First-principles data

Crystal & Space group & System & observed & Functional & Remark & Result \\
\hline
CdCu$_2$S$_4$Si & C2, #5 & - & CdCu2S4Si (Pmn21): volume 19.24 Å³/atom (diffraction) & PET-OMat-S (machine-learned potential) & - & cell volume per atom 20 Å³/atom \\
KNaCdSnS4 & I-4 & I-4 order with 33% unlike pairs & - & PBEsol & - & density ρ 3.303 g/cm^3; average nearest-neighbour interatomic distance 2.520 angstrom; lattice constant a 7.003 angstrom; lattice parameter c 25.92 angstrom \\
BaHfAs2O8 & P-3m1 & on the lattice of BaHfP2O8 & - & PBEsol & - & E$_{onset}$ (α = 10 μm⁻¹) 5.288 eV; reflectance (589 nm) 10.14 %; refractive index at 589 nm 1.934; imaginary part of the refractive index at 589 nm 0.000; refractive index at 193 nm 2.357; imaginary part of the refractive index at 193 nm 0.693 \\
GaN$_2$Ni$_4$Zn & P$\bar{6}$m2, #187 & - & - & MS0 & doubtful: it includes the strain energy of another functional's geometry & heat of formation 0.2 eV/atom \\
GeNiSiY & Cmcm, #63 & - & - & PET-OMat-S (machine-learned potential) & - & heat of formation -0.8 eV/atom \\
Bi$_2$Cu$_4$InNi$_5$ & Cm, #8 & on the lattice of Ni5AgCu4Bi2 & - & PBEsol & - & calculated band-gap energy 0.0 eV \\
FeGe$_2$MnZr & I$\bar{4}$m2, #119 & +1% biaxial strain in the (110) plane & - & r2SCAN & - & density of electronic states g(E) within roughly 0.2 eV on either side of the Fermi level 0.469 states/eV per atom; degree of spin polarisation around E$_F$ 25.49 %; max. atomic spin moment m$_s$ 3.077 Bohr magnetons \\
Co$_6$Nb$_4$Ta$_3$ & R$\bar{3}$m, #166 & - & - & PBEsol & - & density of electronic states g(E) within roughly 0.4 eV on either side of the Fermi level 1.036 states/eV per atom \\